In3Au (I4/mmm) / LDA / electronic density of states near the Fermi level (within about 0.2 eV): 0.454 states/eV per atom / average Fermi velocity: 12.62 10⁵ m/s
double perovskite Ba2FeMoO6 (Fm-3m), -0.75% uniaxial strain along [111] / LDA+U / electronic density of states near the Fermi level (within about 0.2 eV): 0.174 states/eV per atom / spin polarization near the Fermi level: -98.58 % / largest local magnetic moment (spin contribution): 3.964 μB; vs measured: Ba2FeMoO6 (Fm-3m): ordered moment 4.1 μB (for Fe, give or take 0.1, at 10 K, by neutron diffraction, on a powder)
In2SbAsSeTe5 (Pm), +2% biaxial strain in the (001) plane, other dimensions held / PBE+D3(BJ) (remark: doubtful) / electronic density of states near the Fermi level (within about 0.2 eV): 0.245 states/eV per atom
PbSiGe2 (P3m1), -2.4% uniaxial strain along [1-100] / r²SCAN (remark: doubtful: the k-mesh, or the interpolation on it, may be too coarse) / electronic density of states near the Fermi level (within about 0.2 eV): 0.122 states/eV per atom
NbNiSi4 (R-3m) / GGA-PBEsol / electronic density of states near the Fermi level (within about 0.2 eV): 0.385 states/eV per atom
CoPdO2 delafossite / LAK (remark: doubtful) / electronic density of states near the Fermi level (within about 0.2 eV): 0.144 states/eV per atom
VPt3 (Pm-3m) / revPBE / electronic density of states near the Fermi level (within about 0.2 eV): 1.157 states/eV per atom / average Fermi velocity: 2.492 10⁵ m/s / spin polarization near the Fermi level: 72.31 % / largest local magnetic moment (spin contribution): 1.438 μB; vs measured: VPt3 (phase not stated): ordered moment 1 μB (for V, 1.7 K, atomically ordered)
NbWSe4 (P-6m2) / PBE+D3(BJ) / electronic density of states near the Fermi level (within about 0.2 eV): 0.461 states/eV per atom